Computed values

Al5P2As3 [R3m] by DFT (PBEsol) (remark: without LO-TO splitting) → maximum zone-center phonon frequency (no LO-TO splitting) 443 1/cm
CsNaAu2 [P4/mmm] by DFT (PBE) → average volume per atom 31 A^3/atom
antiperovskite Sc3InC by DFT (PBE) → a-axis lattice constant 4.553 Å, crystal density 4.604 g/cm³, avg. NN distance r_NN 2.465 Å, average distance from C to its 6 nearest neighbors 2.276 Å [observed: a = 4.54 Å (powder)]
Ge3Si3N8 [R3], neutral nitrogen vacancy defect (Vac_{N}) (next to 1 Ge and 2 Si), 28-atom supercell, referenced to the pure elements by LAK (remark: doubtful: it includes the strain energy of another functional's geometry) → defect formation energy 4.4 eV
Ga12Te9SeS2 [P31m] by PBE+D3(BJ) → formation energy per atom -0.4 eV per atom
BaO2 [Pnma], neutral oxygen vacancy defect (Vac_{O}) (site 1 of 2), oxygen-rich, 24 atoms/cell by DFT (PBEsol) (remark: doubtful: it includes the strain energy of another functional's geometry) → defect formation energy 0.7 eV
zinc blende AlAs, tellurium on the arsenic site (Te_{As}), sublattice concentration 1/16 by PET-OMat-S (machine-learned potential) → ΔE_sub 0.5 eV
Co5Pd2 [R-3m], nickel on the cobalt site (Ni_{Co}) (site 1 of 3), 20% Ni doping by DFT (PBE) → a-axis lattice constant 2.612 Å, c-axis lattice parameter 44.06 Å, mean dopant–neighbour distance over the 12 closest atoms 2.549 Å, lattice volume change on a per-atom basis 0.063 %